Crystal, Symmetry, System, Method, Remark, Result, expt.
thallium indium iodide Tl₃In₂I₅, "C2/m, No. 12", "(100)-oriented surface, film thickness 14.0 Å", HISS, "doubtful: the cells may differ in a second way, such as a distortion that only some of them made, so their differences needn't come from the stated change", calculated minimum vertical band gap 2.937 eV, -
cadmium mercury oxide Cd₂HgO₃, "Imm2, No. 44", "(010)-oriented surface, film thickness 10.8 Å", HISS+SOC, -, calculated minimum vertical band gap 1.506 eV, -
ordered Ga₀.₄Al₀.₆P, "R3m, No. 160", "(11-20)-oriented surface, film thickness 7.7 Å", HSEsol, -, calculated minimum vertical band gap 2.237 eV, -
monoclinic double perovskite Sr₂ScNbO₆, -, "(010)-oriented surface, film thickness 11.4 Å", HSE06, -, calculated minimum vertical band gap 4.484 eV, -
InAlAsSb, "Pmn2₁, No. 31", "(110)-oriented surface, film thickness 11.2 Å", SCAN+rVV10, -, calculated minimum vertical band gap 1.204 eV, -
Zn₂GeTe₄, "I-42m, No. 121", -, HSE06, -, calculated minimum vertical band gap 1.802 eV; hole eff. mass (directional harmonic avg.) 0.387 m_0, -
BiSb3Te6, Pm, -, GLLB-SC, -, calculated minimum vertical band gap 0.650 eV, "BiSb3Te6 (alloy, R-3m): band gap = 0.17 eV (FTIR absorption edge)"
In3GaAl2N6, C2, "(100) surface, 5.0 Å film", rev-vdW-DF2, -, calculated minimum vertical band gap 0.674 eV, -
rubidium cadmium oxide Rb₂CdO₂, "Pbcn, No. 60", "(001)-oriented surface, film thickness 9.4 Å", HSE06, -, calculated minimum vertical band gap 2.436 eV, -
SbAt3, R-3, "sheet, 3 layers", optB88-vdW, -, calculated minimum vertical band gap 1.571 eV, -
CaCuBi, P63mc, "(10-10) surface, 4.0 Å film", r2SCAN, -, calculated minimum vertical band gap 0.455 eV, -
bismuth selenide Bi₂Se₃, "P2₁/m, No. 11", "(100)-oriented surface, film thickness 21.7 Å", HSE06, -, calculated minimum vertical band gap 1.712 eV, "bulk Bi2Se3 (tetradymite, R-3m): band gap = 0.27 eV (298 K)"
Sc2Sb2Se3Te3, Cm, "sheet, 2 layers", HSE06+D3(BJ), -, calculated minimum vertical band gap 0.376 eV, -
InSbSe₂, "R-3m, No. 166", "(10-10)-oriented surface, film thickness 7.2 Å", HSE12s, -, calculated minimum vertical band gap 0.786 eV, -
PdAs₂O₆, "P-31m, No. 162", "(11-20)-oriented surface, film thickness 4.9 Å", PBEsol, -, calculated minimum vertical band gap 1.719 eV, -
Rb4OBr2, I4/mmm, "(100) surface, 13.5 Å film", HSE06, -, calculated minimum vertical band gap 1.601 eV, -